{"formula": "gold (Au)", "xc": "r²SCAN", "cell volume per atom [Å³/atom]": 17.5, "experimental value": "volume 16.96 Å³/atom (diffraction)"}
{"formula": "RhPrGe2", "sg": "Cmcm", "xc": "r²SCAN", "heat of formation [eV atom⁻¹]": -0.90}
{"formula": "GeAs2O7", "sg": "P-1", "xc": "G0W0@r²SCAN (with r²SCAN's spin-orbit coupling added)", "calculated G0W0+SOC direct band gap [eV]": 6.03, "calculated ΔEg (direct minus fundamental, SOC-corrected G0W0) [eV]": 0.08}
{"formula": "Bi25RhMg24Li2Na26", "sg": "P4", "xc": "r²SCAN+rVV10", "heat of formation [eV atom⁻¹]": -0.49}